Computed values

AlBaSi in P-6m2, #187, (11-20) face, 6.4 Å thick layer | r²SCAN | surface energy γ: 0.85 J/m2
K6Si2O7 in P21/c, neutral O vacancy (site 4 of 4), 30-atom cell, from the pure elements | GGA-PBEsol (remark: doubtful: it includes the strain energy of another functional's geometry) | ΔE_f: 5.94 eV
C2NbTi in R-3m, #166, (10-10) face, 4.5 Å thick layer | GGA-PBEsol | N(E) within ~0.2 eV of E_F: 0.708 states/eV per atom
beta-AlGaO3 in C2/m, #12, Mg substituting for Ga, doped with 16.7% magnesium | PBE+D3 | total magnetization of the cell: 0.998 Bohr magnetons | largest atomic spin magnetic moment: 0.101 Bohr magnetons
stishovite (silicon dioxide), (1 1 0) face, 5.9 Å thick layer | LDA | CBM depth below vacuum: 4.28 eV; vs experiment: SiO2 (amorphous): electron affinity = 0.9 eV (298 K)
N7Sc4Y3 in R3m, #160, Al substituting for Y (site 3 of 3), 1-in-9 replacement | HSE06+D3(BJ) | computed largest E_g near the Fermi energy: 1.002 eV | computed energy gap between occupied and unoccupied states: 1.002 eV
SnSiO4 in Cmmm, (010) surface, 12.9 Å film | GGA-PBEsol | computed bandgap energy: 1.50 eV
AuCuSn2 in P-3m1, #164, (10-10) face, 7.3 Å thick layer | GGA-PBEsol | mean NN distance: 2.628 Å | vertical distance between the film's topmost and bottommost nuclei: 5.612 Å | smallest interatomic separation: 2.611 Å
GaInPSb in Pmm2, #25, neutral In-on-P antisite, supercell of 32 atoms | GGA-PBEsol | mean radial displacement of the defect's first coordination shell (positive outward): 0.183 Å | maximum host-atom displacement: 0.306 Å
PdSSe in P21/c, #14 | MACE-MPA-0 (machine-learned potential) (remark: doubtful: it relaxed to a cell whose proportions differ from the given one's by over 8%) | G_H: 19.20 GPa | Young's modulus E in the Hill approximation: 47.79 GPa | Poisson's ratio ν_H in the Hill approximation: 0.245 | speed of sound (longitudinal, polycrystalline): 3.322 km s⁻¹ | transverse elastic wave velocity in the polycrystal: 1.932 km s⁻¹ | Debye temperature Θ_D from the average sound velocity: 223.1 K
indium(III) phosphide (InP), (1 1 0) face, 8.3 Å thick layer | GGA-PBE | CBM depth below vacuum: 3.89 eV; vs experiment: electron affinity = 4.4 eV ((110) face, derived from the photoelectric threshold)
L12 AlFe3, (1 1 1) face, 6.2 Å thick layer | GGA-PBE (remark: doubtful) | electron spin polarization in an energy window around E_F: -32.38 %
Li4BrCl3 in Pm-3m | GGA-PBEsol | average high-frequency dielectric constant: 3.195 | isotropically averaged refractive index n(λ → ∞): 1.787 | birefringence (n_e − n_o): 0.000
Al2Cu3 in C2/m, #12, (0 0 1) face, 4.2 Å thick layer | PBE+D3(BJ) | WF: 4.41 eV
C3Ta2Ti in Immm, #71, neutral Ti-on-Ta antisite, relative to the pure elements, supercell of 30 atoms | r²SCAN | ΔE_f: -0.76 eV
S4Se3TeW4 in Pm, #6 | r2SCAN+rVV10 | computed largest E_g near the Fermi energy: 1.030 eV | computed energy gap between occupied and unoccupied states: 1.030 eV